Formula	Space group	lab value	Method	Remark	Cell volume per atom [Å³ per atom]
Hf4Ta4Te3Se	I4mm	-	HSE06+D3(BJ)	-	20.5
Pd3Cu3Sn2	Pmmm	-	PET-OMat-S (machine-learned potential)	-	15.5
Be3HgTe2S2	Cmm2	-	r2SCAN+rVV10	-	20.9
Hf2WSi2	P4/mbm	-	PET-OMat-S (machine-learned potential)	-	16.7
BaMgAsH	P3m1	-	HSE06	-	22.4
NbWSSe3	Pmn21	-	rVV10	-	21.4
Ag2Cu2In	R-3m	-	PBEsol	-	16.0
Nb5CoRu5Pt	Imm2	-	SevenNet-0 (machine-learned potential)	doubtful: it relaxed to a cell whose proportions differ from the given one's by over 8%	15.6
Mg2Cd4SeS4Te	Cm	-	HSE06	-	26.7
Rb2PdI6	Fm-3m	volume = 38.87 Å³/atom (diffraction)	rev-vdW-DF2	-	39.7
ZnAlGaSe2S2	P222	-	LDA	-	21.3
V5Se4	I4/m	-	PBEsol	-	15.3
Li2UBr6	P-31c	-	rVV10	not the ground state	28.5
Rb2HOBr	P21/m	-	PBEsol	-	25.6
MnP-type PtGe	Pnma	volume = 16.14 Å³/atom (diffraction)	r2SCAN	-	16.4
Cs2Rb2KNaAs2	P3m1	-	PET-OMat-S (machine-learned potential)	-	42.3
orthorhombic CsMnO4	Pnma	volume = 19.32 Å³/atom (diffraction)	r2SCAN+rVV10	-	18.2
InGaAl8As4Sb6	Pm	-	PBEsol	-	27.1
Zn6GeO8	Fm-3m	-	MACE-MPA-0 (machine-learned potential)	-	10.8
Ba3Ag4In2	C2/m	-	PET-MAD-S 1.6 (machine-learned potential)	-	30.4
Rh2Pt	P-3m1	-	PBEsol	-	14.0
HfTiSi4	F222	-	PBEsol	-	14.8
Hf2Ni2Sn	P42/mnm	-	r2SCAN	-	16.6
AgInSnSe4	Imma	-	PBEsol	-	25.5